Calculated properties

formula, symmetry, theory, volume per atom [Å³/atom], expt.
Bi5SbTe9, Cm, SevenNet-l3i5+D3(BJ) (machine-learned potential), 33, -
beta-SiC, -, DFT-LDA, 10, volume 10.35 Å³/atom (diffraction)